{"formula": "Cu2GaScO4", "sg": "P-6m2", "case": "m/n superlattice, m = 2, n = 2", "xc": "r2SCAN meta-GGA", "heat of formation [eV per atom]": -2.05}
{"formula": "PtYP2", "sg": "I-4m2", "xc": "DFT-LDA", "heat of formation [eV per atom]": -1.17}
{"formula": "OsLuH6", "sg": "R-3m", "xc": "MACE-MPA-0 (machine-learned potential)", "heat of formation [eV per atom]": -0.22}
{"formula": "TaRb2SBr5", "sg": "I4mm", "xc": "WC", "remark": "doubtful: it includes the strain energy of another functional's geometry", "heat of formation [eV per atom]": -1.42}
{"formula": "Au2AgAl", "sg": "Cmmm", "xc": "DFT-LDA", "heat of formation [eV per atom]": -0.24}
{"formula": "CsCl-type strontium telluride", "xc": "GGA-PBEsol", "heat of formation [eV per atom]": -1.53}
{"formula": "GaCr", "sg": "Cmcm", "xc": "GGA-PBEsol", "heat of formation [eV per atom]": 0.16}
{"formula": "Au2CS3", "sg": "P21/m", "xc": "DFT-LDA", "remark": "doubtful: it includes the strain energy of another functional's geometry", "heat of formation [eV per atom]": 0.16}
{"formula": "Cu3AsSe4", "sg": "P-43m", "xc": "r2SCAN meta-GGA", "heat of formation [eV per atom]": -0.19, "expt.": "Cu3AsSe4 (I-42m): formation enthalpy = -146.3 kJ/mol, or -0.1895 eV/atom (powder, 298 K, EMF)"}
{"formula": "Pb2SrBa3S8", "sg": "C2", "xc": "rev-vdW-DF2", "heat of formation [eV per atom]": -1.43}
{"formula": "In4Ba6AsP7", "sg": "P1", "xc": "r2SCAN+D4", "heat of formation [eV per atom]": -1.03}
{"formula": "Mo3Nb", "sg": "Fm-3m", "xc": "MS0", "heat of formation [eV per atom]": -0.09}
{"formula": "ZnCd2Ge3As6", "sg": "C2", "xc": "HSE06 hybrid DFT", "heat of formation [eV per atom]": -0.12}
{"formula": "Ca4PAsBr2", "sg": "P2/m", "xc": "DFT-LDA", "remark": "doubtful: it includes the strain energy of another functional's geometry", "heat of formation [eV per atom]": -1.72}
{"formula": "NiPtHf2", "sg": "Amm2", "xc": "DFT-LDA", "heat of formation [eV per atom]": -0.83}
{"formula": "In5P2As2Sb", "sg": "Imm2", "xc": "GGA-PBEsol", "heat of formation [eV per atom]": -0.16}
{"formula": "ZnRbP", "sg": "P-6m2", "xc": "r2SCAN meta-GGA", "heat of formation [eV per atom]": -0.55}
{"formula": "BaLaPd2Sb2", "sg": "P-3m1", "xc": "PET-OMat-S (machine-learned potential)", "heat of formation [eV per atom]": -1.04}
{"formula": "BiYK2SeS3", "sg": "Pm", "xc": "GGA-PBEsol", "heat of formation [eV per atom]": -1.36}
{"formula": "Y2ZnPd3", "sg": "R-3m", "xc": "rVV10", "heat of formation [eV per atom]": -0.75}
{"formula": "HgMgSe2", "sg": "Pmn21", "xc": "TPSS", "heat of formation [eV per atom]": -0.71}
{"formula": "AgLaSrSeTe2", "sg": "Cmcm", "xc": "BLYP", "heat of formation [eV per atom]": -1.47}
{"formula": "SiGe3", "sg": "R-3m", "xc": "r2SCAN+rVV10", "heat of formation [eV per atom]": 0.01}
{"formula": "AlZrC2", "sg": "P4/mmm", "xc": "GGA-PBEsol", "heat of formation [eV per atom]": -0.01}